DFT results

When Cu2SiS3 (Cc) is measured, the band gap is 2.56 eV (powder). hybrid DFT (HSE06) predicts that Cu2SiS3 (Cmc21, #36) has a computed smallest direct gap of 2.748 eV.